DFT results

Q: What does DFT (r2SCAN) give for Cs2 F6 Mn1 Pd1 (space group Fm$\bar{3}$m)?
A: The formation enthalpy is -2.53 eV/atom.

In experiments on ThSiO4 (I41/amd), the formation enthalpy is -2118 kJ/mol (by oxide melt solution calorimetry).
Q: What does r2SCAN0 give for α-thorium silicate?
A: The formation enthalpy is -3.72 eV/atom.

Task: estimate the DFT (PBE) result for Ca1 Sc3 Si5 Zr1 (space group Ama2).
Answer: formation enthalpy -0.75 eV/atom

Q: What does DFT (r2SCAN) give for Ni3MnFe2O8 (space group Cm)?
A: The formation enthalpy is -1.53 eV/atom.

Q: What does HSEsol give for defect stannite HgIn$_{2}$Te$_{4}$?
A: The formation enthalpy is -0.40 eV/atom.

Q: What does DFT (PBE) give for C1 Ga3 Ta5 (space group P6$_{3}$/mcm)?
A: The formation enthalpy is -0.39 eV/atom.

Task: estimate the DFT (r2SCAN) result for H4 Mg1 Na2 (space group Cmce).
Answer: formation enthalpy -0.29 eV/atom

Task: estimate the DFT (r2SCAN) result for β-cadmium uranate.
Answer: formation enthalpy -2.66 eV/atom

Q: What does DFT (r2SCAN) give for PtSi3P2 (space group P1)?
A: The formation enthalpy is -0.46 eV/atom.

Q: What does r2SCANh give for Hf2 Lu1 O8 Ta1 (space group P1) (ISPIN = 1)?
A: The formation enthalpy is -3.64 eV/atom.

In experiments on UBi2 (P4/nmm), the formation enthalpy is -102 kJ/mol (298 K).
Q: What does DFT (r2SCAN) give for uranium dibismuthide (space group P4/nmm)?
A: The formation enthalpy is -0.29 eV/atom.

Task: estimate the DFT (r2SCAN) result for Li3SbO4 (space group P2/c).
Answer: formation enthalpy -2.02 eV/atom

Task: estimate the DFT (r2SCAN) result for Ag2 Rb1 S4 Sb1 (space group I$\bar{4}$2m).
Answer: formation enthalpy -0.49 eV/atom

Task: estimate the r2SCAN+U result for MnUO4 (space group R-3m).
Answer: formation enthalpy -2.95 eV/atom

Q: What does DFT (r2SCAN) give for Ac1 P2 Ru2 (space group I4/mmm)?
A: The formation enthalpy is -1.12 eV/atom.

Q: What does DFT (PBE) give for TaNi8 (space group I4/mmm)?
A: The formation enthalpy is -0.17 eV/atom.